DFT results

Experimentally, BaO (Fm-3m) has a Poisson's ratio of 0.297 (rock salt, 298 K, adiabatic, Hill average of single-crystal constants, ultrasonic pulse), a longitudinal speed of sound of 4.489 km/s (rock salt, 280 K, adiabatic, Hill average of single-crystal constants, ultrasonic pulse), a transverse speed of sound of 2.476 km/s (rock salt, 296 K, adiabatic, Hill average of single-crystal constants, ultrasonic pulse) and a Debye temperature of 320 K. AM05 gives rock-salt BaO (space group Fm-3m, No. 225) a Poisson's ratio (Hill average) of 0.269, a longitudinal speed of sound in a polycrystal of 4.635 km/s, a transverse speed of sound in a polycrystal of 2.608 km/s and an elastic Debye temperature of 312.2 K.
HSE06 gives BaSrCaFeO6 (space group F-43m) a theoretical band gap of 0.00 eV.
SCAN predicts that LiNO3 (space group R-3c, No. 167) (remark: doubtful) has a mean electron mass of 3.85 electron masses.
PBEsol predicts that Co4GaNi3 (space group I4/mmm, No. 139) ((001) in-plane biaxial strain of +1%, no out-of-plane cell relaxation) has a mean distance to the nearest neighbour of 2.451 Å, a shortest distance from Co to its first shell of neighbours of 2.446 Å and a longest distance from Co to its first shell of neighbours of 2.540 Å.
HSE03 gives TiSTe (space group P3m1) a density of states within about 0.2 eV of the Fermi level of 0.278 states/eV per atom.
HSE06 gives C8H32B6CrO2 (space group P21/c, No. 14) (P = 3 GPa) (remark: not the ground state; doubtful: the run may have ended in a false, metastable or unconverged electronic or spin state) a net moment of 0.04 μB per atom.
r2SCAN predicts that Ag8Ni (space group I4/mmm, No. 139) (shear strain of +6.75% between the [001] and [100] directions) has a reflectance at 589 nm of 83.00 %, a refractive index at 589 nm of 0.937, an extinction coefficient at 589 nm of 4.277 and an extinction coefficient at 193 nm of 1.397.
Measurements on unstrained MgTe (P63mc) find a volume of 33.00 Å³/atom (diffraction). HSE06 gives MgTe (space group P42/mnm, No. 136) ([100] axis strained uniaxially by +1%) a volume of 35.2 Å³ per atom.
mTASK predicts that FePd4Zn (space group P4/mmm) (+3.6% shear strain between [110] and [001]) (remark: not the ground state) has a net moment of 0.00 μB per atom.
r2SCAN gives F2GaH4Lu (space group I4/mmm, No. 139) (remark: doubtful) a mean electron mass of 0.41 electron masses.
LAK gives HfS2Se4Zr2 (space group P3m1, No. 156) a mean electron mass of 0.59 electron masses.
When unstrained Sb4Te3 (R-3m) is measured, the volume is 31.50 Å³/atom (293 K, diffraction). rev-vdW-DF2 predicts that Sb4Te3 (space group R-3m, No. 166) (biaxially strained by -0.75% in the (0001) plane) has a volume of 32.0 Å³ per atom.